1. MoCrN2 in Cm, (100) in-plane biaxial strain of +2.4%: SevenNet-l3i5 (machine-learned potential) V/N 9.6 Å^3/atom
2. PtNi3Al4 in P4/mmm: PBE V/N 12.8 Å^3/atom
3. Sn2SSe in Pmm2, (001) in-plane biaxial strain of +2%: PBE+rVV10L V/N 26.7 Å^3/atom
4. SbBN2 in Pmmn: rev-vdW-DF2 V/N 11.7 Å^3/atom
5. TiIr2NiSi4 in Pm: PBE V/N 14.2 Å^3/atom
6. V3Nb2Ta2N7 in C2/m, (001) in-plane biaxial strain of -1.2%: r2SCAN V/N 9.9 Å^3/atom
7. tungsten (W): WC V/N 15.8 Å^3/atom; vs measured: volume 15.85 Å³/atom (298 K, diffraction)
8. Ni2PdPt in C2/m, -1% uniaxial strain parallel to [100]: BLYP V/N 14.1 Å^3/atom
9. Pb2SnSiGe4 in Amm2, (010) in-plane biaxial strain of -0.75%: PBE V/N 29.1 Å^3/atom
10. T2-V5B2Si: LDA V/N 10.7 Å^3/atom; vs measured: volume 11.38 Å³/atom (diffraction)
11. alpha-titanium in P63/mmc: r2SCAN V/N 17.3 Å^3/atom; vs measured: volume 17.64 Å³/atom (diffraction)
12. β′-molybdenum trioxide, (001) in-plane biaxial strain of -0.5%: MACE-MPA-0 (machine-learned potential) (remark: doubtful) V/N 14.6 Å^3/atom; vs measured: unstrained MoO3 (P21/c): volume 13.18 Å³/atom (diffraction)
13. Zr2SrBaO6 in Pmm2, -1.2% uniaxial strain parallel to [001]: rigid-ion Morse (force field) V/N 14.5 Å^3/atom
14. BaYAs in I4/mmm, +1% biaxial strain in the (110) plane: PET-OMAD-S (machine-learned potential) V/N 27.8 Å^3/atom
15. cobalt aluminide (CoAl) in P213, -1% uniaxial strain parallel to [001]: PBE V/N 11.9 Å^3/atom
16. Ag in Fm-3m: PBE+D3(BJ) V/N 16.9 Å^3/atom; vs measured: volume 17.06 Å³/atom (diffraction)
17. Hg6S3SeTe2 in P3m1: Stillinger-Weber (force field) V/N 28.1 Å^3/atom
18. Al4Cu15 in P4/mmm, (001) in-plane biaxial strain of +1.5%: EAM (force field) V/N 12.5 Å^3/atom
19. Sn8AgAu in C222, (001) in-plane biaxial strain of +0.75%: SevenNet-l3i5 (machine-learned potential) V/N 26.6 Å^3/atom
20. Ir2LiNaO4 in P2/m, (010) in-plane biaxial strain of -1.2%: PBE V/N 10.7 Å^3/atom
21. PbSb2O6-type strontium metaantimonate, -3% uniaxial strain parallel to [0001]: PBE+D3(BJ) V/N 14.9 Å^3/atom; vs measured: unstrained SrSb2O6 (P-31m): volume 14.35 Å³/atom (294 K, diffraction)
22. Ni5Pd4Fe2Mn in Pmm2, (001) in-plane biaxial strain of -1%: PET-OMat-S (machine-learned potential) V/N 12.7 Å^3/atom
23. CsCuVN2 in P-4m2: SevenNet-0 (machine-learned potential) V/N 17.0 Å^3/atom
24. Cd4Se3S in P-43m, +1% biaxial strain in the (001) plane: Stillinger-Weber (force field) V/N 27.3 Å^3/atom
25. Sn2GeC in P-4m2, (001) in-plane biaxial strain of -1%: r2SCAN V/N 21.6 Å^3/atom
26. ZnCd3S4 in Pm: r2SCAN V/N 23.9 Å^3/atom
27. Nb2AlLiO6 in Pmm2, at 2 GPa: PBEsol V/N 11.2 Å^3/atom
28. MoCrTaC3 in P3m1, (0001) in-plane biaxial strain of +2%: PBE V/N 10.4 Å^3/atom
29. copper(II) bromide (CuBr2) in P-3m1: r2SCAN+rVV10 V/N 23.3 Å^3/atom; vs measured: CuBr2 (C2/m): volume 25.58 Å³/atom (293 K, diffraction)
30. Ga6InYN8 in C2/m: SevenNet-0 (machine-learned potential) V/N 11.1 Å^3/atom
31. MgHgSe2 in P3m1, at 1 GPa: PBE+SOC V/N 28.1 Å^3/atom
32. lanthanum yttrium oxide (LaYO3) in P3m1: PBE V/N 15.3 Å^3/atom